Computed values

Task: estimate the PET-MAD-S 1.6 (machine-learned potential) result for ScAl3N4 in R3m (+1.5% biaxial strain in the (0001) plane).
Answer: volume 11.7 Å³/atom

Q: What does r2SCAN give for Cs2RbIrCl6 in Fm-3m?
A: The volume is 31.8 Å³/atom.

Task: estimate the MACE-MPA-0 (machine-learned potential) result for Cd4BeTe5 in R3m (-1% uniaxial strain along [0001]).
Answer: volume 33.6 Å³/atom

Task: estimate the LDA result for Ta2Li in P2_1/m (at 5 GPa).
Answer: volume 15.8 Å³/atom

Task: estimate the HSE06 result for GeS2 in I-42d.
Answer: volume 24.7 Å³/atom
Experimentally, GeS2 (I-42d) has a volume of 22.88 Å³/atom (diffraction).

Task: estimate the MACE-MPA-0 (machine-learned potential) result for Rb5AgO2Te in P4/mmm.
Answer: volume 34.8 Å³/atom

Task: estimate the rVV10 result for ZrTi2Se6 in P-3m1 (-1.2% uniaxial strain along [1-100]).
Answer: volume 23.4 Å³/atom

Q: What does r²SCAN+rVV10 give for ScNbMoGa in P4mm (+0.5% biaxial strain in the (110) plane)?
A: The volume is 17.6 Å³/atom.

Task: estimate the SevenNet-0 (machine-learned potential) result for MnZnSn in P4/nmm (remark: not the ground state).
Answer: volume 18.2 Å³/atom

Task: estimate the PBEsol result for SrMn2Sb2 in P-3m1 (+1% biaxial strain in the (0001) plane) (remark: not the ground state).
Answer: volume 25.1 Å³/atom

Task: estimate the MS1 result for FrCs2TaO4 in I-42m.
Answer: volume 27.1 Å³/atom

Task: estimate the PET-OMat-S+D3(BJ) (machine-learned potential) result for CsGeP in P3m1.
Answer: volume 28.5 Å³/atom

Q: What does r²SCAN+D4 give for Mg2Cd2Se2TeS in P1?
A: The volume is 27.8 Å³/atom.

Task: estimate the rev-vdW-DF2 result for As2Se3 in P-3m1 (+1.6% biaxial strain in the (0001) plane).
Answer: volume 24.6 Å³/atom
Experimentally, unstrained As2Se3 (P21/c) has a volume of 25.62 Å³/atom (diffraction).

Task: estimate the SG4 result for Cu2ZnGeTe4 in I-42m.
Answer: volume 26.5 Å³/atom

Q: What does SevenNet-0 (machine-learned potential) give for half-Heusler LiAlGe?
A: The volume is 18.2 Å³/atom.
Experimentally, it has a volume of 17.81 Å³/atom (293 K, diffraction).

Task: estimate the PBEsol result for LiBaP in P6_3/mmc.
Answer: volume 24.8 Å³/atom

Task: estimate the LDA result for Ba2AuSb in Fm-3m (+4.5% biaxial strain in the (001) plane).
Answer: volume 34.4 Å³/atom

Q: What does r²SCAN+D3(BJ) give for InGaTe3 in Cmc2_1 (+3% uniaxial strain along [100])?
A: The volume is 32.5 Å³/atom.

Q: What does LDA give for Ga6P3Sb2As in Cm?
A: The volume is 22.6 Å³/atom.

Q: What does PBEsol give for Ga4AlN5 in I-4m2?
A: The volume is 11.2 Å³/atom.

Task: estimate the BEEF-vdW result for V3Cr4W5 in Imm2.
Answer: volume 14.0 Å³/atom

Q: What does PBEsol give for Ta2CoAl3 in R-3m (+1% uniaxial strain along [11-20])?
A: The volume is 14.5 Å³/atom.

Task: estimate the MACE-MPA-0 (machine-learned potential) result for SrGeSb2O8 in C2/m.
Answer: volume 15.1 Å³/atom